First-principles data

formula & symmetry & case & theory & remark & result & experiment \\
\hline
ZrFeZn4 & F-43m, no. 216 & - & optPBE-vdW & - & computed widest gap near the Fermi level 0.337 eV; computed gap between filled and empty levels 0.337 eV & - \\
4H-ZnS & P6_3mc, no. 186 & - & DSH & - & computed widest gap near the Fermi level 4.043 eV; computed gap between filled and empty levels 4.043 eV & band gap 3.85 eV (4H) \\
MgPbSnSe3 & P3m1, no. 156 & - & DD-RSH-CAM & - & computed widest gap near the Fermi level 0.523 eV; computed gap between filled and empty levels 0.523 eV & - \\
Pb2CdSeTe2 & P-3m1, no. 164 & neutral Te vacancy defect, 24-atom cell & M05-2X & doubtful & computed widest gap near the Fermi level 2.040 eV; computed gap between filled and empty levels 2.040 eV & - \\
Al4B3As7 & Imm2, no. 44 & substitutional Zn on the B site (site 2 of 2), 1 in 6 & GGA-PBEsol & - & computed widest gap near the Fermi level 0.481 eV; computed gap between filled and empty levels 0.000 eV & - \\
tetragonal SrHfO3 & - & substitutional Ag on the Sr site, 1 in 6 & SCAN+rVV10 & - & computed widest gap near the Fermi level 3.666 eV; computed gap between filled and empty levels 0.000 eV & undoped SrHfO3 (cubic perovskite, Pm-3m): band gap 6.1 eV \\
Hg2OCl & P-1 & F substituting for O, 1 in 8 & HSE06 hybrid DFT & - & computed widest gap near the Fermi level 2.396 eV; computed gap between filled and empty levels 0.000 eV & - \\
HfGeSiN4 & Cm, no. 8 & neutral Ge-on-Si antisite (3-fold site), 28-atom cell & DD-r2SCANH & - & computed widest gap near the Fermi level 2.690 eV; computed gap between filled and empty levels 2.690 eV & - \\
YAgSSe & R-3m & - & GGA-PBEsol & - & computed widest gap near the Fermi level 1.477 eV; computed gap between filled and empty levels 1.477 eV & - \\
Cu2HgSnTe4 & I-42m & S substituting for Te, 1 in 16 & PBE0 & - & computed widest gap near the Fermi level 1.039 eV; computed gap between filled and empty levels 1.039 eV & - \\
CdO & I4/m, no. 87 & neutral Cd vacancy defect, 24-atom cell & DD-PBE0 & doubtful & computed widest gap near the Fermi level 0.790 eV & undoped CdO (phase not stated): band gap 0.84 eV (low-temperature data where available) \\
stannite Cu2CdSnSe4 & - & substitutional Al on the Sn site, 1 in 4 & GGA-PBEsol & - & computed widest gap near the Fermi level 0.292 eV; computed gap between filled and empty levels 0.000 eV & undoped Cu2CdSnSe4 (tetragonal, I-42m): band gap 0.89 eV \\
Rb2P3 & Fmmm, no. 69 & - & DD-r2SCANH & - & computed widest gap near the Fermi level 2.063 eV; computed gap between filled and empty levels 2.063 eV & - \\
SrCaGe & P4/nmm, no. 129 & - & DD-PBE0 & - & computed widest gap near the Fermi level 0.718 eV; computed gap between filled and empty levels 0.718 eV & - \\
Zr3TiO8 & I-42m, no. 121 & - & PBE0 & - & computed widest gap near the Fermi level 5.832 eV; computed gap between filled and empty levels 5.832 eV & - \\
wolframite-type MgWO4 & P2/c & Cu substituting for Mg, 1 in 4 & GGA-PBEsol & - & computed widest gap near the Fermi level 1.893 eV; computed gap between filled and empty levels 0.000 eV & undoped MgWO4 (P2/c): band gap 4.95 eV (77 K, excitation threshold of thermally stimulated luminescence) \\
CdZnSe2 & R3m & - & HSE06 hybrid DFT & - & computed widest gap near the Fermi level 1.685 eV; computed gap between filled and empty levels 1.685 eV & CdZnSe2 (alloy, F-43m): band gap 2.1 eV (experimental value quoted from Adachi's 2009 compilation) \\
Hf3SnO8 & C2/m, no. 12 & neutral Hf vacancy defect (site 1 of 2), 36-atom cell & HLE16 & - & computed widest gap near the Fermi level 2.300 eV; computed gap between filled and empty levels 0.651 eV & - \\
Cd2HgSe3 & R3, no. 146 & substitutional Al on the Cd site (site 1 of 2), 1 in 8 & HSE06 hybrid DFT & - & computed widest gap near the Fermi level 0.736 eV; computed gap between filled and empty levels 0.000 eV & - \\
Ga6AlP5As2 & Cm, no. 8 & - & HSE12 & - & computed widest gap near the Fermi level 2.342 eV; computed gap between filled and empty levels 2.342 eV & - \\
HgZn3S4 & P-43m & - & HSE06 hybrid DFT & - & computed widest gap near the Fermi level 2.348 eV; computed gap between filled and empty levels 2.348 eV & - \\
ZnSnGe2O7 & C2, no. 5 & substitutional Si on the Sn site, 1 in 4 & HISS & - & computed widest gap near the Fermi level 5.490 eV; computed gap between filled and empty levels 5.490 eV & - \\
rutile TiO2 & - & substitutional Re on the Ti site, 1 in 16 & DD-RSH-CAM & doubtful & computed widest gap near the Fermi level 2.390 eV & undoped TiO2 (rutile, P42/mnm): band gap 3.0 eV \\
Na2YAgI6 & R3 & neutral O interstitial, 30-atom cell & GGA-PBEsol & - & computed widest gap near the Fermi level 2.253 eV; computed gap between filled and empty levels 2.253 eV & - \\